Calculated properties

According to r2SCAN, Ni2Sb in P4/nmm, tetragonal has an atomic volume of 14.3 A^3/atom.
According to r2SCAN, Co3PtN in Pm-3m, cubic has an atomic volume of 10.9 A^3/atom.
At the r2SCAN level, TmCuO2 in P2/c, monoclinic shows an atomic volume of 13.8 A^3/atom.
According to r2SCAN, Zn12ScHfTi4O7N11 in Pc, monoclinic has an atomic volume of 12.2 A^3/atom.
At the r2SCAN level, Zr3Co4Si4 in I4/mmm shows an atomic volume of 14.2 A^3/atom.
According to r2SCAN+U+rVV10, TiO(NO3)2 in Cmc21 has an atomic volume of 12.0 A^3/atom.
According to r2SCAN+rVV10, GeSb2Br2 in P-3m1 has an atomic volume of 32.2 A^3/atom.
According to r2SCAN, Ca(OH)2 in P-3m1, trigonal has an atomic volume of 10.7 A^3/atom. As measured, it has a volume of 10.97 Å³/atom (298 K, diffraction).
According to r2SCAN, NiPd2 in I4/mmm, tetragonal has an atomic volume of 13.6 A^3/atom.
At the r2SCAN+rVV10 level, Cd5I8 in P2/m, monoclinic shows an atomic volume of 37.5 A^3/atom.
According to r2SCAN, PdAsP in Pbcn, orthorhombic has an atomic volume of 17.8 A^3/atom.
According to r2SCAN+rVV10, Na3LaO3 in R-3 has an atomic volume of 15.4 A^3/atom.
According to r2SCANh, Zn3Be12GeSe16 in R3m, rhombohedral (spin polarisation off) has an atomic volume of 18.7 A^3/atom.
At the r2SCAN+rVV10 level, AgF in P6_3/mmc, hexagonal shows an atomic volume of 13.8 A^3/atom. In the lab, AgF (Fm-3m) shows a volume of 14.89 Å³/atom (diffraction).
At the BEEF-vdW level, TiCoGa4Al in P4/mmm shows an atomic volume of 15.6 A^3/atom.
At the HSE06+D3 level, Li3(CO3)(OH) in P21/c shows an atomic volume of 8.7 A^3/atom.